First-principles data

PBE predicts that a two-dimensional (2D) nanosheet of Zr2N2ClBr (remark: doubtful) has a VBM depth below vacuum of 6.67 eV.
TPSS gives rhombohedral Ag2Cu3 in R-3m (remark: doubtful: it includes the strain energy of another functional's geometry) an E_form of 0.11 eV atom⁻¹.
PET-OMAD-S (machine-learned potential) gives monoclinic HfZrO4 in Pc (-0.8% equibiaxial strain in (001)) an average volume per atom of 10.9 Å3/atom.
PBEsol+U predicts that BaSrNiWO6 in F-43m has a calculated energy band gap of 2.73 eV.
r2SCAN gives orthorhombic WGePt in Amm2 an E_form of 0.11 eV atom⁻¹.
GFN1-xTB (tight binding) gives zinc blende AlAs an empirical-model Hv of 4.142 GPa, a polycrystalline P-wave velocity of 5.148 km/s, a transverse sound velocity v_t of the polycrystalline aggregate of 2.652 km/s and a θ_D from the mean sound velocity of 317.0 K. In the lab, it shows a microindentation hardness of 500 kgf/mm² (sphalerite, 50 g load), a longitudinal speed of sound of 5.7 km/s (approximate, derived from GaAs/AlAs superlattice line frequencies with elastic model, along growth axis, Raman folded acoustic phonons) and a Debye temperature of 417 K (sphalerite).
HSE06 gives MgHgZn2O4 in P3m1 a calculated energy band gap of 0.93 eV.
HSEsol gives a two-dimensional (2D) nanosheet of Pt2S3Se (remark: doubtful) an electron affinity χ of 4.20 eV.
HSE06+D3(BJ) gives Li2NaAs in Fm-3m a calculated minimum direct band gap of 2.818 eV.
SevenNet-l3i5 (machine-learned potential) gives MgZn2O3 in P3m1 (+2.25% biaxial strain in the (0001) plane, other dimensions held) an elastic strain energy of 10.97 meV atom⁻¹ and an average in-plane stress (σ_xx + σ_yy)/2 (tensile > 0) of 6.046 GPa.
PBE predicts that tetragonal YZnTlC2 in P-4m2 has a mass per unit volume of 6.624 g cm⁻³, a mean nearest-neighbour (NN) spacing of 2.409 angstrom, a lattice parameter a of 4.143 angstrom, a c lattice constant of 5.589 angstrom and an avg. NN distance at the Y site (4 neighbors) of 2.340 angstrom.
PET-OMat-S (machine-learned potential) gives PdPt2Te3 in Cmc21 (+1% biaxial strain in the (001) plane) an elastic strain energy of 1.808 meV atom⁻¹ and an average in-plane stress (σ_xx + σ_yy)/2 (tensile > 0) of 1.288 GPa.
SevenNet-0 (machine-learned potential) predicts that orthorhombic TaNBr in Cmmm (under 8 GPa) has an average volume per atom of 15.9 Å3/atom.
WC gives tetragonal PdAu in P4/nmm (remark: doubtful: the average over energy may be far from the value at the Fermi level itself, and can even change the other way) a N(E) within ~0.4 eV of E_F of 0.773 states/eV per atom.
r²SCAN+D3(BJ)-ATM gives Li5NCl2 in R-3m a calculated minimum direct band gap of 2.764 eV.
PBEsol gives tetragonal Nb4IrCu3 in P4/mmm a N(E) within ~0.2 eV of E_F of 0.751 states/eV per atom.
PBE+D3(BJ) predicts that B1 AgCl (+1.5% equibiaxial strain in (110)) has an elastic strain energy of 1.101 meV atom⁻¹ and an average in-plane stress (σ_xx + σ_yy)/2 (tensile > 0) of 0.554 GPa.
PET-OMAD-S (machine-learned potential) predicts that BaSrTi2O6 in Fm-3m (+1.5% shear strain between [110] and [001]) has an elastic strain energy of 1.012 meV atom⁻¹ and a τ_shear of 1.772 GPa.
PBE predicts that tetragonal La2PbSnS6 in I4/m has a calculated energy band gap of 0.32 eV.
PBE gives orthorhombic ZrVPt2Si2 in Pmn21 (ferromagnetic) a N(E) within ~0.4 eV of E_F of 0.503 states/eV per atom, a spin polarisation near the Fermi level of 23.11 % and a largest on-site spin moment of 1.136 μB.
PBE predicts that tetragonal SrPbTi2O6 in P4/mmm (ordered P4/mmm structure with 67% unlike-atom pairs) has an average volume per atom of 12.4 Å3/atom.
PBEsol gives hexagonal Li2Ga in P-62m an E_form of -0.24 eV atom⁻¹. In the lab, Li2Ga (Cmcm) shows a formation enthalpy of -73.8 kJ/mol (by direct reaction calorimetry).
CHGNet 0.3.0+D3(BJ) (machine-learned potential) gives InSe in R3m (+0.75% biaxial strain in the (0001) plane) an average volume per atom of 29.3 Å3/atom.
PW91 predicts that a sheet of Pb2SSe has a calculated minimum direct band gap of 1.436 eV.